First-principles data

trigonal ordered AlTe0.25Se0.5S0.25 [#156], +0.75% biaxial strain in the (0001) plane; CHGNet 0.3.0+D3(BJ) (machine-learned potential); volume per atom: 23.8 Å³ per atom
CuCrO2 [C2/m]; PET-OMat-S (machine-learned potential) (remark: doubtful); volume per atom: 11.5 Å³ per atom; vs observed: CuCrO2 (R-3m): volume = 10.91 Å³/atom (diffraction)
hexagonal hafnium molybdenum nitride (HfMoN2) [#187], +2% biaxial strain in the (0001) plane; GGA-PBE; volume per atom: 11.1 Å³ per atom
thenardite (Na2SO4) [#70], +4.5% biaxial strain in the (001) plane; WC; volume per atom: 13.7 Å³ per atom; vs observed: unstrained Na2SO4 (Fddd): volume = 12.67 Å³/atom (diffraction)
monoclinic PbGeSiO6 [#3]; SevenNet-l3i5 (machine-learned potential); volume per atom: 18.3 Å³ per atom
cubic hafnium arsenide (HfAs) [#225]; GGA-PBE; volume per atom: 20.0 Å³ per atom
monoclinic ordered Mg0.75Zn0.25S [#12], -2.4% biaxial strain in the (010) plane; r2SCAN meta-GGA; volume per atom: 16.6 Å³ per atom
rhombohedral lithium bismuth oxide (LiBiO3) [#167], at 7.5 GPa; r2SCAN meta-GGA; volume per atom: 11.2 Å³ per atom
CdSeO4 [Cmcm]; RPBE; volume per atom: 15.5 Å³ per atom
2H-GaS; PET-OMAD-S+D3(BJ) (machine-learned potential); volume per atom: 20.2 Å³ per atom; vs observed: volume = 21.57 Å³/atom (diffraction)
BaCO3 [C2/m]; SevenNet-l3i5 (machine-learned potential); volume per atom: 16.4 Å³ per atom; vs observed: BaCO3 (Pnma): volume = 15.23 Å³/atom (diffraction)
cubic ordered BeSe0.75S0.25 [#215], -3% biaxial strain in the (111) plane; PET-OMat-S (machine-learned potential); volume per atom: 15.8 Å³ per atom
rhombohedral cadmium indium aluminum oxide (Cd3InAlO6) [#160], at 10 GPa; PET-OMat-S (machine-learned potential); volume per atom: 13.6 Å³ per atom
trigonal scandium lutetium oxide (ScLuO3) [#156]; MACE-MPA-0 (machine-learned potential); volume per atom: 12.0 Å³ per atom
cubic sodium calcium yttrium selenide (Na3CaYSe4) [#215]; PET-OMat-S (machine-learned potential); volume per atom: 31.4 Å³ per atom
MoPAs [Cmc21]; GGA-PBE; volume per atom: 16.0 Å³ per atom